* Hf2 O8 Ti1 V1 (C2/m): DFT-PBEsol net magnetization 0.08 μ_B/atom
* NaInHfF6 (P312): HSE06+BSE lowest direct exciton binding energy 1.142 eV, optical gap (lowest bright exciton) 4.413 eV, refractive index at 589 nm including excitonic effects 1.754
* In4GaScN6 (P3): DFT-PBEsol average electron effective mass 0.15 m_0
* K2PbMnV2O8 (P-3m1), on the lattice of K2BaMnV2O8: DFT-PBEsol maximum atom-resolved spin moment 4.009 μ_B
* As2 Se6 Sn3 (P-31m), with the lattice vectors of Sn3Sb2Se6: DFT-HSE06 density of states within about 0.4 eV of the Fermi energy 0.099 states/eV per atom
* Ag1 Co3 Ir2 (P3m1): PET-OMat-S (machine-learned potential) (remark: without LO-TO splitting) highest-frequency Γ mode without LO–TO splitting 279 cm⁻¹
* H3 Ni1 (R-3c): HSE12 calculated VBM–CBM gap 0.00 eV
* Be1 Cd1 Pb2 Sn4 Te8 (Fmmm): PET-MAD-S 1.6 (machine-learned potential) min. optical phonon freq. at Γ (imag. as negative) -164.2 cm⁻¹
* Cd1 Hg1 Mg2 Te4 (I-4): DFT-HSE06 calculated E_g^dir 1.925 eV, harmonic mean of the directional hole effective masses 0.303 m_0
* scheelite-type SrZnF4: DFT-PBEsol median photon energy of the optical transitions 12.92 eV
* B2 Co1 Pd1 (P21/c), +1% axial strain in the [010] direction: DFT-PBEsol largest B–ligand distance in the first coordination shell 1.825 angstrom, mean ε_trans -0.393 %
* C1 Se2 (P-3m1): DFT (LDA) volume per atom 15.6 Å^3/atom
* MnFeGe (Pmmn), at 2 GPa: DFT (LDA) net magnetization 1.57 μ_B/atom
* Mn6GaGe (P4/mmm), -2% biaxial strain in the (100) plane: PET-OMat-S (machine-learned potential) E_strained − E_unstrained 3.407 meV/atom, mean biaxial stress (tension positive) -2.532 GPa
* Ag1 Ga1 S3 Zn1 (Cm), biaxially strained by -2% in the (001) plane: DFT-PBEsol E_strained − E_unstrained 5.440 meV/atom, mean biaxial stress (tension positive) -1.995 GPa
* Ba2Si3O8 (P21), -1.5% biaxial strain in the (001) plane: DFT-PBEsol (remark: doubtful: the cell isn't fully relaxed) min. optical phonon freq. at Γ (imag. as negative) 56.64 cm⁻¹, average high-frequency dielectric constant 2.905, long-wavelength refractive index n_∞ averaged over polarisation directions 1.704 [measured: unstrained Ba2Si3O8 (P21/c): refractive index = 1.622 (powder, at 656 nm, middle principal value, immersion)]